Calculated properties

Calculations on NiTi2(PO4)3 (R-3c) with r2SCAN+U yield an effective mass of electrons in the (001) plane of 46 mₑ and an electron effective mass along the c axis of 12 mₑ.
Calculations on ScHfRhCu (F-43m) with r2SCAN meta-GGA yield an incompressibility of 143 GPa.
With r2SCAN+rVV10, we obtain for MgBr<sub>2</sub>·H<sub>2</sub>O (Pnma) a minimum O–H interatomic distance of 0.97 angstrom, a minimum Mg–O interatomic distance of 2.00 angstrom, a minimum H–Br interatomic distance of 2.37 angstrom and a minimum Mg–Br interatomic distance of 2.65 angstrom.
Calculations on Tb2Ni2In (P4/mbm) with r2SCAN meta-GGA yield a PDOS(E<sub>F</sub>) of terbium 5d orbitals per eV per atom of Tb of 0.55, a PDOS(E<sub>F</sub>) of nickel 3d orbitals per eV per atom of Ni of 0.41, a PDOS(E<sub>F</sub>) of indium 5s orbitals per eV per atom of In of 0.033 and a PDOS(E<sub>F</sub>) of indium 5p orbitals per eV per atom of In of 0.60.
With r2SCAN meta-GGA, we obtain for Al<sub>3</sub>RuY (Pm-3m) a plasma frequency of 3.76 eV, an rms Fermi velocity ⟨v_F²⟩^(1/2) of 5.26 ×10⁵ m/s and a ρ<sub>0</sub> × λ of 19.0 ×10⁻¹⁶ Ω m².
With r2SCAN meta-GGA, we obtain for NiRu<sub>4</sub>V<sub>3</sub> (I4/mmm) a worst-axis ρ<sub>0λ</sub> of 14.7 ×10⁻¹⁶ Ω m² and a degree of transport spin polarisation of -17 %.
Calculations on Al<sub>2</sub>Cu<sub>3</sub>Pt<sub>3</sub> (Pmmm) with r2SCAN meta-GGA yield a hyperbolic bandwidth of 0.00 eV and an avg. Im ε<sub>inter</sub> for λ from 800 to 2500 nm of 47.
With HSE06 hybrid DFT, we obtain for CsRb2ZnCl5 (I4/mcm) a computed band-gap energy of 5.7 eV.
With r2SCAN meta-GGA, we obtain for La<sub>3</sub>Sn<sub>2</sub>Y (Ibam) a Fermi-level DOS including spin-orbit effects of 0.69 per eV per atom.
Calculations on Al<sub>4</sub>KNa<sub>3</sub>Se<sub>6</sub> (C2/m) with r2SCAN meta-GGA yield a r2SCAN band gap before spin-orbit correction of 2.27 eV.
With r2SCAN+rVV10, we obtain for C<sub>5</sub>H<sub>9</sub>LuN<sub>2</sub>O<sub>8</sub> (C222<sub>1</sub>) an energy above the ground-state hull of 121 meV atom⁻¹, an E<sub>coh</sub> per atom of 4.94 eV per atom and a mass density of 2.69 g/cm^3.
With r2SCAN meta-GGA, we obtain for As<sub>3</sub>C<sub>3</sub>Ti<sub>4</sub>V<sub>2</sub> (C2/c) a plasma frequency of 2.60 eV, an rms Fermi velocity ⟨v_F²⟩^(1/2) of 2.52 ×10⁵ m/s, a ρ<sub>0</sub> × λ of 19.6 ×10⁻¹⁶ Ω m², a smallest intraband plasma frequency of 2.47 eV, a plasma frequency along the direction where it is highest of 2.78 eV and a ρλ along the most favorable axis of 18.2 ×10⁻¹⁶ Ω m².
Calculations on cubic perovskite cesium cadmium tribromide (Pm-3m) with r2SCAN+rVV10 yield an enthalpy of formation of -1.5 eV per atom. Measurements on CsCdBr3 (P63/mmc) find a formation enthalpy of -743 kJ/mol (powder, 298.1 K, solution calorimetry).
With r2SCAN+U, we obtain for AlCr<sub>3</sub>O<sub>6</sub> (P-3m1) an enthalpy of formation of -2.5 eV per atom.
With r2SCAN meta-GGA, we obtain for V<sub>2</sub>WZn (P4/mmm) a Fermi-level DOS including spin-orbit effects of 0.25 per eV per atom and an E<sub>coh</sub> (SOC) of 4.61 eV per atom.
With r2SCAN meta-GGA, we obtain for ClLaO<sub>4</sub>S (P2<sub>1</sub>/c) a stiffness matrix element C<sub>44</sub> of 25.0 GPa, a stiffness matrix element C<sub>55</sub> of 24.3 GPa, a stiffness matrix element C<sub>66</sub> of 28.4 GPa, a stiffness matrix element C<sub>15</sub> of 1.0 GPa, a stiffness matrix element C<sub>25</sub> of 7.6 GPa and a stiffness matrix element C<sub>35</sub> of 1.7 GPa.